{"compound": "Y2Mo4O15", "space_group": "P21/c, monoclinic", "method": "PBE+U", "lattice parameter a [Å]": 7.005, "length of lattice vector b [Å]": 9.663, "cell length c [Å]": 10.738, "lattice angle β [deg]": 104.67, "measured": "a = 6.811, b = 9.583, c = 10.512 Å (monoclinic, single crystal, 293 K, single-crystal X-ray diffraction, on the paper's own axes)"}
{"compound": "β-Nb3Br8", "method": "SCAN", "lattice parameter a [Å]": 7.123, "cell length c [Å]": 40.286, "measured": "a = 7.08, c = 38.975 Å (diffraction)"}
{"compound": "vulcanite CuTe", "space_group": "Pmmn", "method": "r2SCAN+rVV10", "lattice parameter a [Å]": 3.239, "length of lattice vector b [Å]": 3.970, "cell length c [Å]": 7.064, "measured": "a = 3.155, b = 4.092, c = 6.956 Å (diffraction, on the paper's own axes)"}
{"compound": "Cr2GeC MAX phase", "space_group": "P63/mmc, hexagonal", "method": "rVV10", "lattice parameter a [Å]": 2.971, "cell length c [Å]": 12.051, "measured": "a = 2.95 Å (powder, X-ray diffraction)"}